Calculated properties

When rock-salt YN (-0.5% biaxial strain in the (111) plane) is calculated with HSE06 hybrid DFT, the mean atomic volume is 14.4 Å^3/atom. Measurements on unstrained YN (Fm-3m) find a volume of 14.50 Å³/atom (diffraction).
We ran DFT (PBEsol) on Pb2FeMoO6 (space group I4/m) and found that its mean atomic volume is 12.4 Å^3/atom.
When the aluminum gold boride AlAuB₄ (space group P6/mmm, No. 191) (at 9 GPa) is calculated with r2SCAN meta-GGA, the mean atomic volume is 9.1 Å^3/atom.
When ordered Ga₀.₅Al₀.₅P (space group Pmm2, No. 25) is calculated with r2SCAN meta-GGA, the mean atomic volume is 20.4 Å^3/atom.
We ran r2SCAN-L on B1 CdO (+1% biaxial strain in the (110) plane) and found that its mean atomic volume is 13.4 Å^3/atom. Experimentally, unstrained CdO (Fm-3m) has a volume of 12.94 Å³/atom (diffraction).
We ran r2SCAN meta-GGA on RuIn₃ intermetallic (space group P4₂/mnm, No. 136) (+2% biaxial strain in the (110) plane) and found that its mean atomic volume is 23.2 Å^3/atom.
We ran PET-OMat-S (machine-learned potential) on the barium indium nitride Ba₈InN₄ (space group R3̄m, No. 166) and found that its mean atomic volume is 37.9 Å^3/atom.
When Al2 As4 Ga4 P1 Sb1 (space group Cm, No. 8) is calculated with r2SCAN meta-GGA, the mean atomic volume is 23.3 Å^3/atom.
When Ni₃AgCuGa₃ intermetallic (space group Pmm2, No. 25) is calculated with SevenNet-0 (machine-learned potential), the mean atomic volume is 13.3 Å^3/atom.
When Ti₅In₃ intermetallic (space group Cmmm, No. 65) is calculated with r2SCAN meta-GGA, the mean atomic volume is 18.6 Å^3/atom.
When Au1 La2 Li1 O2 S2 (space group P4̄m2, No. 115) is calculated with MACE-MPA-0+D3(BJ) (machine-learned potential), the mean atomic volume is 17.3 Å^3/atom.
When Cd4 Hg2 Se1 Te5 (space group Cm, No. 8) is calculated with MACE-MPA-0 (machine-learned potential), the mean atomic volume is 35.7 Å^3/atom.
We ran r2SCAN meta-GGA on Y₃Ni₂AgAl₃ intermetallic (space group P6̄2m, No. 189) and found that its mean atomic volume is 19.1 Å^3/atom.
When the magnesium chromium indium selenide MgCrIn₄Se₈ (space group R3m, No. 160) is calculated with r2SCAN meta-GGA, the mean atomic volume is 25.7 Å^3/atom.
We ran optB88-vdW on F6 H1 Pd1 (space group C2/m, No. 12) (+1.5% biaxial strain in the (001) plane) and found that its mean atomic volume is 11.8 Å^3/atom.
We ran DFT (PBEsol) on ordered Cs₀.₅Rb₀.₅F₂ (space group C2/m, No. 12) and found that its mean atomic volume is 18.8 Å^3/atom.